{"compound": "TaSiC2", "space_group": "P3m1, no. 156", "method": "r2SCAN meta-GGA", "formation energy per atom [eV per atom]": -0.08}
{"compound": "Eu2PtGa10", "space_group": "I4/mmm, no. 139", "method": "PBE+U", "magnetic moment per atom [μB per atom]": 0.00}
{"compound": "ordered Hf0.5Ti0.5O2", "space_group": "P-4m2, no. 115", "experimental value": "Hf0.5Ti0.5O2 (Pbcn): density = 7.21 g/cm³", "method": "DFT (PBE)", "unit cell dimension a [angstrom]": 3.501, "lattice constant c [angstrom]": 5.234, "density ρ [g/cm^3]": 7.515, "average nearest-neighbor distance ⟨dNN⟩ [angstrom]": 1.985, "shortest Hf nearest-neighbour distance [angstrom]": 2.009, "longest Hf bond length in the first coordination shell [angstrom]": 2.009}
{"compound": "TiV2", "space_group": "Fd-3m, no. 227", "method": "DFT (PBEsol)", "near-Fermi-level density of states (DOS, window half-width ≈ 0.2 eV) [states/eV per atom]": 2.653}
{"compound": "ordered Mg0.375Zn0.625S0.5Se0.5", "space_group": "Pm, no. 6", "method": "MACE-MPA-0 (machine-learned potential)", "atomic volume [Å3/atom]": 23.2}
{"compound": "In3PAs2", "space_group": "Imm2", "method": "PET-OMat-S (machine-learned potential)", "atomic volume [Å3/atom]": 28.5}
{"compound": "Cd2SeTe", "space_group": "P3m1", "system": "-3% biaxial strain in the (0001) plane", "method": "bond-order (force field)", "atomic volume [Å3/atom]": 29.6}
{"compound": "CrNbS2Se2", "space_group": "P2/m, no. 10", "system": "uniaxially strained by +1.2% along [010]", "method": "rev-vdW-DF2", "near-Fermi-level density of states (DOS, window half-width ≈ 0.2 eV) [states/eV per atom]": 0.443, "spin polarization P close to the Fermi level [%]": 19.04, "largest single-site spin moment (m_max) [μ_B]": 2.430, "ΔE vs. the undeformed cell [meV/atom]": 0.931, "uniaxial stress σ (positive in tension) [GPa]": 1.372}
{"compound": "W2MoO9", "space_group": "Cmmm, no. 65", "system": "uniaxially strained by +0.75% along [010]", "method": "DFT (PBE)", "remark": "doubtful: the gap is so narrow that the bands may be inverted", "direction-averaged hole mass mh (harmonic mean) [mₑ]": 1.917}
{"compound": "CoPdNi2Si2Ge2", "space_group": "Pm, no. 6", "method": "DFT (PBEsol)", "density ρ [g/cm^3]": 7.700, "average nearest-neighbor distance ⟨dNN⟩ [angstrom]": 2.317, "unit cell dimension a [angstrom]": 5.328, "unit-cell edge length b [angstrom]": 3.315, "lattice constant c [angstrom]": 5.911, "interaxial angle β in the conventional cell [degrees]": 90.63}
{"compound": "LaMn4Cu", "space_group": "Amm2, no. 38", "method": "DFT (PBE)", "unit cell dimension a [angstrom]": 3.978, "unit-cell edge length b [angstrom]": 16.24, "lattice constant c [angstrom]": 9.447}
{"compound": "Sr2FeTaO6", "space_group": "P4/mmm, no. 123", "system": "uniaxially strained by +1.5% along [100]", "experimental value": "unstrained Sr2FeTaO6 (P21/c): volume = 12.57 Å³/atom (diffraction)", "method": "r2SCAN meta-GGA", "atomic volume [Å3/atom]": 12.8}
{"compound": "VSbS3", "space_group": "P3m1, no. 156", "method": "DFT (PBE)", "remark": "doubtful: it includes the strain energy of another functional's geometry", "formation energy per atom [eV per atom]": -0.43}
{"compound": "Zr2CSn MAX phase", "space_group": "P63/mmc", "experimental value": "Young's modulus = 178 GPa", "method": "SevenNet-0 (machine-learned potential)", "arithmetic mean of the Voigt and Reuss shear moduli [GPa]": 43.57, "Young's modulus (Voigt–Reuss–Hill average) [GPa]": 117.0, "C11 [GPa]": 170.7, "C12 [GPa]": 86.12, "C13 [GPa]": 103.4, "C33 [GPa]": 200.0}
{"compound": "ThLa", "space_group": "Pm-3m", "method": "DFT (PBEsol)", "remark": "without LO-TO splitting", "highest phonon wavenumber at q = 0 (without LO–TO splitting) [cm^-1]": 82}
{"compound": "PtPdNi2", "space_group": "I4/mmm, no. 139", "system": "lattice parameters set to CoPdNi2 values", "method": "SCAN", "magnetic moment per atom [μB per atom]": 0.59}
{"compound": "GeBiSbTe4", "space_group": "P2, no. 3", "method": "DFT-LDA", "atomic volume [Å3/atom]": 31.9}
{"compound": "ordered In0.75Ga0.25Se0.5S0.5", "space_group": "R3m, no. 160", "method": "PBE+D3(BJ)", "formation energy per atom [eV per atom]": -0.54}
{"compound": "CuGaSSe", "space_group": "Ama2, no. 40", "method": "DFT (PBE)", "ΔE vs. I212121 order [meV/atom]": 39.76}
{"compound": "ordered Al0.5Ga0.5As", "space_group": "Pmc21, no. 26", "method": "GFN1-xTB (tight binding)", "ΔE vs. Pm order [meV/atom]": -5.197}
{"compound": "Al5InGa2Sb2As6", "space_group": "Pm", "system": "-1% uniaxial strain along [010]", "method": "r2SCAN+rVV10", "remark": "doubtful", "effective mass of electrons [mₑ]": 0.11}
{"compound": "LuBa2Cu3O6", "space_group": "P4/mmm, no. 123", "experimental value": "volume = 14.55 Å³/atom (diffraction)", "method": "PW91", "atomic volume [Å3/atom]": 15.1}
{"compound": "LiCaPb2", "space_group": "F-43m, no. 216", "method": "DFT (PBEsol)", "unit cell dimension a [angstrom]": 7.613, "density ρ [g/cm^3]": 6.947, "average nearest-neighbor distance ⟨dNN⟩ [angstrom]": 3.296}
{"compound": "Hf3Ta3C4", "space_group": "P3m1, no. 156", "method": "DFT (PBEsol)", "near-Fermi-level density of states (DOS, window half-width ≈ 0.2 eV) [states/eV per atom]": 0.473}